* Ga3P2As [#156]: r²SCAN (remark: without LO-TO splitting) highest Γ-point phonon frequency 374 cm-1
* AlCl3 [#12], +1% (001) biaxial strain: HSE calculated lowest direct bandgap 6.667 eV
* ordered WSe1.5Te0.5 [#156], uniaxially strained by -1.2% along [1-100]: rev-vdW-DF2 volume per atom 21.6 Å³ per atom
* TaWMo2 [#10], +1% (001) biaxial strain: r²SCAN near-Fermi-level density of states (DOS, window half-width ≈ 0.2 eV) 0.384 states/eV per atom, mean Fermi velocity ⟨vF⟩ 7.575 10⁵ m/s, strain energy 4.400 meV/atom, direction-averaged in-plane stress σip (positive for tension) 4.185 GPa
* rock-salt LaSe [#225], at 6 GPa: MS2 (remark: without LO-TO splitting) highest Γ-point phonon frequency 207 cm-1
* β-Sn3N4: GGA-PBEsol elastic modulus C44 33.39 GPa, Poisson's ratio from the Hill-averaged bulk and shear moduli 0.371, empirical-model Hv 4.851 GPa, isotropic aggregate VP 5.150 km s⁻¹, transverse sound velocity vt of the polycrystalline aggregate 2.334 km s⁻¹, θD from elastic constants 307.2 K [experiment: Sn3N4 (γ, spinel, Fd-3m): Vickers hardness = 11 GPa]
* HfPdSi2 [#51], cell parameters taken from HfNiSi2: GGA-PBE average nearest-neighbor distance 2.512 Å, Pd-site bond length averaged over the 6 nearest neighbours 2.506 Å
* CuO [#131], at 6 GPa: RPBE near-Fermi-level density of states (DOS, window half-width ≈ 0.2 eV) 0.570 states/eV per atom, mean Fermi velocity ⟨vF⟩ 2.896 10⁵ m/s
* GdZrCo12P7 [#174]: PBE+U magnetic moment per atom 0.08 μ_B/atom
* TlGaSSe [#156]: PBE+D3(BJ) heat of formation -0.37 eV/atom
* KInP2S7 [#5], -1.5% (010) biaxial strain: MACE-MPA-0 (machine-learned potential) strain energy 1.460 meV/atom, direction-averaged in-plane stress σip (positive for tension) -0.595 GPa
* Mo2S2SeTe [#156]: DFT-LDA hole effective mass (harmonic mean over directions) 1.025 m₀
* NdFe4C4 [#86]: GGA-PBE unit-cell parameter a 7.078 Å, lattice constant c 3.580 Å
* NiAs-type CrTe [#194], uniaxially strained by +2% along [11-20]: HSE magnetic moment per atom 2.00 μ_B/atom [experiment: unstrained CrTe (P63/mmc): saturation moment per atom = 1.25 μB]
* Na2MgGeO4 [C2/m], +1.5% biaxial strain in the (001) plane: GGA-PBEsol volume per atom 10.5 Å³ per atom
* WReO6 [#123], uniaxially strained by +3% along [001]: LAK near-Fermi-level density of states (DOS, window half-width ≈ 0.2 eV) 0.181 states/eV per atom, strain energy 21.36 meV/atom, uniaxial stress (tension positive) 16.50 GPa
* O3-NaCoO2 [#166]: GGA-PBEsol unit-cell parameter a 2.890 Å, lattice constant c 15.38 Å, ρ_calc 5.100 g/cm³, average nearest-neighbor distance 2.023 Å, shortest Co nearest-neighbour distance 1.925 Å, distance from cobalt to the furthest atom in its first coordination sphere 1.925 Å [experiment: a = 2.889, c = 15.609 Å (O3 three-layer trigonal, single crystal, hexagonal setting, single-crystal diffraction)]
* TiRuIrAl [#99], uniaxially strained by +2% along [110]: GGA-PBEsol unit-cell parameter a 3.065 Å, lattice constant c 5.952 Å, ρ_calc 10.94 g/cm³, average nearest-neighbor distance 2.591 Å, shortest Al nearest-neighbour distance 2.596 Å, distance from aluminum to the furthest atom in its first coordination sphere 3.065 Å
* TiVO4 [#8], +1.2% (010) biaxial strain: GGA-PBE magnetic moment per atom 0.17 μ_B/atom
* Mn2PCl [P3m1]: HSE03 largest local magnetic moment (spin contribution) 3.998 Bohr magnetons
* Sr2ZrPbO6 [#225]: GGA-PBEsol (remark: doubtful) hole effective mass (harmonic mean over directions) 1.244 m₀
* rock-salt PbTe [#225], +1% (001) biaxial strain: GGA-PBE strain energy 2.278 meV/atom, direction-averaged in-plane stress σip (positive for tension) 1.032 GPa
* Ru2CoNiSi8 [P4mm]: RPBE (remark: doubtful: it includes the strain energy of another functional's geometry) heat of formation -0.30 eV/atom
* TiSi [#65], Amm2 symmetry before relaxation: TPSS (remark: doubtful: it includes the strain energy of another functional's geometry) energy difference ΔE with respect to the Cmmm phase -0.51 meV/atom
* ordered W0.5Mo0.5N [#146]: MACE-MPA-0 (machine-learned potential) lowest Γ-point phonon frequency excluding acoustic modes (imaginary reported as negative) 102.8 cm-1
* GeBi2Te4 [#119]: MACE-MPA-0 (machine-learned potential) lowest Γ-point phonon frequency excluding acoustic modes (imaginary reported as negative) -89.47 cm-1
* KSrCO3F [#187], +1% (0001) biaxial strain: GGA-PBE unit-cell parameter a 5.380 Å, lattice constant c 4.749 Å, ρ_calc 2.869 g/cm³, average nearest-neighbor distance 1.849 Å, shortest Sr nearest-neighbour distance 2.374 Å, distance from strontium to the furthest atom in its first coordination sphere 2.702 Å [experiment: unstrained KSrCO3F (P-6m2): a = 5.26, c = 4.696 Å]
* LuNaAsCl, isolated sheet: PET-MAD-S 1.6+D3(BJ) (machine-learned potential) average in-plane Young's modulus Y2D 48.52 N/m
* Ag2MgHgAs2S6 [#1]: GGA-PBEsol electron effective mass 0.44 m₀
* TlInTe5 [#5]: PBE+D3(BJ) energy difference ΔE with respect to the I-4 arrangement having 100% dissimilar-atom pairs -0.828 meV/atom
* ordered Ge0.5Si0.5O2 [#173], at 12 GPa: r²SCAN volume per atom 13.8 Å³ per atom
* AlB2-type NbB2 [#191]: GGA-PBE ρ_calc 6.856 g/cm³, average nearest-neighbor distance 2.010 Å, unit-cell parameter a 3.105 Å, lattice constant c 3.322 Å, Nb-site bond length averaged over the 12 nearest neighbours 2.444 Å [experiment: density = 6.97 g/cm³ (hexagonal), a = 3.086, c = 3.318 Å (AlB2 type)]